DFT results

crystal & symmetry & system & theory & volume [Å³/atom] & observed \\
\hline
NF3 & R3m & - & rev-vdW-DF2 & 16.3 & - \\
TaOBr3 & P21/m, #11 & - & GGA-PBEsol & 33.7 & - \\
Cs2TlSb7 & P-1, #2 & - & r2SCAN+rVV10 & 46.1 & - \\
MgCuP7 & P213, #198 & - & r²SCAN & 19.6 & - \\
CSe2 & I-42d, #122 & - & r2SCAN+rVV10 & 18.9 & - \\
LiLa2Lu5Pd4 & P4/mmm, #123 & - & r²SCAN & 23.9 & - \\
Ge2B2O7 & P-1 & - & r²SCAN & 9.0 & - \\
Fe2AlB2 MAB phase & - & - & r²SCAN & 9.1 & volume 9.28 Å³/atom (diffraction) \\
InAs & R3m & - & r2SCAN+rVV10 & 28.1 & InAs (F-43m): volume 27.79 Å³/atom (diffraction) \\
MnCo3 & I4/mmm, #139 & - & r²SCAN & 11.5 & - \\
CdGa4ON4 & R3m, #160 & - & r2SCANh & 12.0 & - \\
PaNbO5 & C2/m, #12 & - & r²SCAN & 16.2 & - \\
Zr4N3 & I4/mmm, #139 & - & r²SCAN & 13.8 & - \\
CsRbCdSiSe4 & Pca21, #29 & - & r2SCAN+rVV10 & 31.4 & - \\
CuGaAl4Se8 & P-42m, #111 & - & r²SCAN & 23.8 & - \\
CaPb4Se5 & I4/mmm & - & r2SCAN+rVV10 & 28.4 & - \\
β-HfB2O5 & - & - & r²SCAN & 8.5 & - \\
Rb2TiMo3O12 & C2 & - & r²SCAN & 17.9 & - \\
CuBe4 & P21/m, #11 & - & r²SCAN & 8.6 & - \\
K2B2S5 & Pbcn, #60 & - & HSE06 & 33.3 & - \\
ordered BeTe0.5Se0.5 & I-42d, #122 & - & r²SCAN & 19.8 & - \\
Cu2Ti3Nb2O12 & P21/c, #14 & no spin & HSE06 & 12.1 & - \\
Al2WO6 & P42/mnm, #136 & - & r²SCAN & 9.6 & - \\
Co3NiSi4 & R3 & - & r²SCAN & 10.6 & - \\